We ran PBE on CrZrHfN3 [P3m1] (keeping the CrTiHfN3 lattice) and found that its calculated energy band gap is 0.00 eV.
When Ba2SrTi3O9 [Cmmm] (at 10 GPa) is calculated with r2SCAN, the calculated energy band gap is 2.31 eV.
When CsMnH3 [Pm-3m] is calculated with PBE0, the calculated energy band gap is 3.57 eV.
When LiAlO2 [R-3m] is calculated with r2SCAN, the calculated energy band gap is 4.43 eV.
We ran HSE06 on AgSbS2 [R3m] and found that its calculated energy band gap is 1.57 eV. In the lab, AgSbS2 (phase not stated) shows a band gap of 1.73 eV.
When a two-dimensional crystal of YNbSe6 is calculated with r2SCAN, the calculated energy band gap is 0.00 eV.
We ran HSE06@PBE on HfO2 [P42/nmc] (-1% axial strain in the [001] direction) and found that its calculated energy band gap is 6.45 eV. Experimentally, unstrained HfO2 (amorphous) has a band gap of 5.7 eV (electron energy loss spectroscopy).
When SnSi2O6 [C2] is calculated with HSE06@PBE, the calculated energy band gap is 5.06 eV.
When NaAuRe2O8 [I-4] is calculated with HSE06, the calculated energy band gap is 2.61 eV.
We ran revPBE on Ba2CdGeO5 [Pmm2] and found that its calculated energy band gap is 0.00 eV.
When FePTe3 [R-3] is calculated with rev-vdW-DF2, the calculated energy band gap is 0.00 eV.
When CsCrP2Se7 [C2] (at 1 GPa) is calculated with PBE, the calculated energy band gap is 0.67 eV.
We ran HSE06@PBE on FeSi-type RuSi [P213] and found that its calculated energy band gap is 0.53 eV. When it is measured, the band gap is 0.31 eV (activated resistivity).
When GeSi4C5 [R3m] is calculated with LDA, the calculated energy band gap is 0.00 eV.
When Mg2ScGa3O8 [Cm] (+1.5% biaxial strain in the (001) plane) is calculated with PBEsol, the calculated energy band gap is 2.38 eV.
We ran PBEsol+D3(BJ) on GeSi7C8 [R3m] and found that its calculated energy band gap is 1.27 eV.
When BaAl2TiO6 [R32] is calculated with HSE03, the calculated energy band gap is 2.62 eV.
When Zn3SeTe2 [I-4m2] (+2.4% axial strain in the [001] direction) is calculated with PBE0@PBE, the calculated energy band gap is 2.60 eV.
We ran GW (G0W0@PBE) on Cd2Zn2S3Se [P3m1] and found that its calculated energy band gap is 2.08 eV.
When Mg2CdZnO4 [I4/mmm] is calculated with PBE0@PBE, the calculated energy band gap is 2.66 eV.
We ran PBEsol on CoNiAu2Sn4 [P2/m] (+3% biaxial strain in the (100) plane, other dimensions held) and found that its calculated energy band gap is 0.00 eV.
We ran GW (G0W0@PBE) on BN [P-6m2] and found that its calculated energy band gap is 5.97 eV. Measurements on BN (P-6m2) find an optical gap of 6.04 eV (deep-UV cryogenic micro-photoluminescence of the exciton).
We ran r2SCAN on spinel FeCr2S4 [Fd-3m] ((001) plane strained biaxially by -1.5%) (remark: not the ground state) and found that its calculated energy band gap is 0.00 eV.
We ran PW91 on CoFe [R-3m] and found that its calculated energy band gap is 0.00 eV. Experimentally, CoFe (phase not stated) has a band gap of 0 eV (metallic, no gap).